Simulation summary

Crystal, Symmetry, Theory, Remark, Computed Eg [eV], experiment
Li2MgSnSe4, Pc, HSE06, -, 2.88, "Li2MgSnSe4 (orthorhombic diamond-like, Pmn21): band gap = 2.62 eV (powder, 300 K, UV-vis-NIR diffuse reflectance)"
N4SiSnZn2, Pc, r²SCAN+rVV10, -, 1.97, -
La2NiO4, P42/ncm, HSE06, -, 3.59, "La2NiO4 (Cmce): optical gap = 4.0 eV (for charge-transfer excitations, at an unstated temperature)"
I2Pb2Te, R-3m, HSE06+D3, -, 1.91, -
K2O4Ti, Cmcm, HSE06, -, 4.16, -
AuCa2Si3, P6/mmm, r2SCAN, -, 0.00, -
Sr2CdAs2, Cmc21, r²SCANh, -, 1.39, -
BNd3O9W, P63, HSE06, 4f levels left out, 4.89, -